Task: estimate the r2SCAN-L result for Hf$_{2}$Ru (P$\bar{3}$m1, No. 164).
Answer: atomic volume 18 Å³ per atom

Task: estimate the DFT-PBEsol result for ZnZr$_{5}$ (P$\bar{6}$2m, No. 189).
Answer: min. optical phonon freq. at Γ (imag. as negative) 66.95 1/cm

Q: What does DFT (LDA) give for Al$_{5}$W (R32, No. 155)?
A: The E$_{f}$ is -0.2 eV/atom.

Task: estimate the DFT-r2SCAN result for Ge$_{5}$Si$_{3}$ (Cm, No. 8).
Answer: average distance from Ge to its 4 nearest neighbors 2.420 Å

Q: What does DFT-PBEsol give for AgZnZr (P$\bar{6}$m2, No. 187)?
A: The atomic volume is 17 Å³ per atom.

Q: What does PBEsol+DMFT give for palladium ditelluride (P$\bar{3}$m1, No. 164)?
A: The largest screened d-shell local moment in the paramagnetic phase is 0.014 Bohr magnetons, the largest instantaneous d-shell moment m$_{inst}$ is 0.814 Bohr magnetons and the quasiparticle mass enhancement is 1.018.

Task: estimate the MACE-MPA-0+D3(BJ) (machine-learned potential) result for Si3GeS8 (I-42m).
Answer: atomic volume 21 Å³ per atom

Task: estimate the rVV10 result for hafnium disulfide (C2/m, No. 12).
Answer: computed band gap 0.9 eV
As measured, HfS2 (hexagonal) has a band gap of 2.0 eV (indirect).

Task: estimate the DFT (LDA) result for BiLiS$_{2}$ (R$\bar{3}$m, No. 166) (+1.5% biaxial strain in the (0001) plane).
Answer: energy relative to the unstrained structure 2.922 meV per atom and average in-plane stress (tensile positive) 1.632 GPa

Task: estimate the vdW-DF3-opt2 result for MgNa$_{2}$S$_{4}$Sn (I$\bar{4}$, No. 82) (remark: doubtful: it relaxed to a cell whose proportions differ from the given one's by over 8%).
Answer: hole effective mass (harmonic mean over directions) 0.720 m₀

Q: What does PET-MAD-S 1.6 (machine-learned potential) give for S$_{4}$SnThTl$_{2}$ (P2/m, No. 10)?
A: The E$_{f}$ is -1.2 eV/atom.

Q: What does DFT-r2SCAN give for KNaLiVSe4 (I-4) (remark: doubtful: two programs disagree under PBEsol)?
A: The hole effective mass (harmonic mean over directions) is 0.951 m₀.

Task: estimate the PET-OMat-S (machine-learned potential) result for magnesium boron nitride (P4/mmm, No. 123).
Answer: arithmetic mean of the Voigt and Reuss shear moduli 53.75 GPa, Young's modulus E in the Hill approximation 138.8 GPa, elastic modulus C$_{11}$ 244.8 GPa, elastic modulus C$_{12}$ 27.16 GPa, elastic modulus C$_{13}$ 56.51 GPa and elastic modulus C$_{33}$ 229.3 GPa

Task: estimate the r2SCAN+rVV10 result for Bi$_{2}$F$_{8}$Hg (C2/m, No. 12).
Answer: atomic volume 15 Å³ per atom

Q: What does PET-OMat-S (machine-learned potential) give for zinc-blende ZnSe (F-43m)?
A: The atomic volume is 24 Å³ per atom.
In experiments on ZnSe (F-43m), the volume is 22.55 Å³/atom (diffraction).

Q: What does PET-OMAD-S (machine-learned potential) give for AgI$_{4}$In (I$\bar{4}$, No. 82) (at 3 GPa)?
A: The atomic volume is 33 Å³ per atom.

Task: estimate the DFT-PBEsol result for bismuth arsenate (Pbcn, No. 60).
Answer: low-frequency dielectric constant 38

Q: What does PET-OMat-S (machine-learned potential) give for scheelite-type barium tungstate (+3.6% shear strain between [110] and [001])?
A: The min. optical phonon freq. at Γ (imag. as negative) is 57.45 1/cm.

Q: What does DFT-PBEsol give for BaRhSi$_{3}$ (I4mm, No. 107)?
A: The min. optical phonon freq. at Γ (imag. as negative) is 136.5 1/cm, the 300 K lattice-scattering resistivity in the basal plane is 23.83 μΩ cm, the phonon-limited electrical resistivity ρ$_{c}$ at 300 K is 21.29 μΩ cm, the λ is 0.366 and the electron mean free path at 300 K is 8.790 nm.

Q: What does DFT-r2SCAN give for Mg$_{6}$Te$_{8}$Zr (Fm$\bar{3}$m, No. 225)?
A: The E$_{f}$ is -1.0 eV/atom.

Q: What does DFT-PBEsol give for BaCuP (P63/mmc)?
A: The atomic volume is 22 Å³ per atom.

Task: estimate the vdW-DF3-opt2 result for BaNi$_{2}$ScSi$_{2}$ (P4mm, No. 99).
Answer: atomic volume 20 Å³ per atom

Q: What does HSE12s give for Li2O (P42/mnm) (-1.5% uniaxial strain along [100])?
A: The computed band gap is 5.5 eV.
In the lab, unstrained Li2O (Fm-3m) shows a band gap of 8.0 eV (single crystal).

Q: What does DFT-r2SCAN give for Ir$_{4}$LaSr (F$\bar{4}$3m, No. 216)?
A: The B$_{0}$ is 174 GPa.